Simulation summary

Compound  Symmetry  Theory  V/N [Å3/atom]  lab value
GaAs (gallium arsenide)  -  PBEsol  23.0  volume = 22.59 Å³/atom (diffraction)
GaBAl2As2Sb2  Cm  PBEsol  22.9  -